Hf3Si3N8 (P-6) (on the lattice of Ge3Si3N8) was studied in PBE0, where its theoretical Eg (direct) equals 2.868 eV.

CsCl-type PdLi (#221) (-1% biaxial strain in the (001) plane) was studied in PET-OMAD-S (machine-learned potential) (remark: without LO-TO splitting), where its top zone-centre optical mode equals 398 cm^-1.

Within WC, a nanosheet of GaS (+1.2% biaxial strain in its plane) is found to have a strain energy Es of 2.708 meV/atom and an average in-plane stress (tensile positive) of 1.185 N/m.

Within CHGNet 0.3.0 (machine-learned potential), VOF (P21/c) (-0.5% uniaxial strain along [001]) is found to have a volume per atom of 11 Å³ per atom.

In3GaSbP3 (R3m) was studied in PET-OMAD-S (machine-learned potential) (remark: without LO-TO splitting), where its top zone-centre optical mode equals 306 cm^-1.

CuAu-ordered In0.5Ga0.5Sb was studied in DFT-PBEsol, where its volume per atom equals 32 Å³ per atom.

fcc La was studied in DFT-PBE, where its theoretical band gap equals 0.0 eV. Experimentally, it has a band gap of 0 eV (a metal, no gap).

Ga4P3N (P-43m) was studied in DFT-PBE, where its mass per unit volume equals 4.376 g/cm³, its mean distance to the closest neighbouring atom equals 2.185 Å, its lattice constant a equals 5.270 Å and its average first-shell bond length around the Ga site equals 2.082 Å.